At the r2SCAN+D3(BJ) level, V_Cu⁰ in Pd-Cu-Sn compound Pd2CuSn [P4/mmm] (32-atom cell) shows a density of states N(E) averaged over approximately EF ± 0.4 eV of 0.442 states/eV per atom.
At the HSE06 level, the (010) surface of NiAgIn2 [Imm2] (6.5 Å film) (remark: doubtful: the cell's symmetry or starting geometry may have kept it from a lower structure) shows a density of states N(E) averaged over approximately EF ± 0.2 eV of 0.271 states/eV per atom.
According to r2SCAN, hafnium germanide (Hf2Ge) [I4/mcm] has a cell volume per atom of 19.1 Å^3/atom.
According to SevenNet-0 (machine-learned potential), N substituting for O (6-fold site) in Ac2O3 [P-3m1] (1 in 27) has a substitution energy E_sub of 4.98 eV.
At the r2SCAN+D3(BJ) level, ordered PtSSe0.5Te0.5 [P3m1] shows a density of states N(E) averaged over approximately EF ± 0.4 eV of 0.210 states/eV per atom.
According to r2SCAN+SOC, C15 TaV2 [Fd-3m] has a cell volume per atom of 14.9 Å^3/atom. Measurements on it find a volume of 15.29 Å³/atom (diffraction).
At the LDA level, Pd_i⁰ in palladium zirconium molybdenum selenide (PdZrMoSe6) [Cm] (27-atom cell, from the pure elements) (remark: doubtful: it includes the strain energy of another functional's geometry) shows a formation enthalpy of -0.27 eV.
According to LDA, a (11-20)-oriented ordered Cd0.8Zn0.2S surface [R3m] (8.1 Å film) (remark: doubtful: it includes the strain energy of another functional's geometry) has a specific surface energy of 0.55 J/m^2.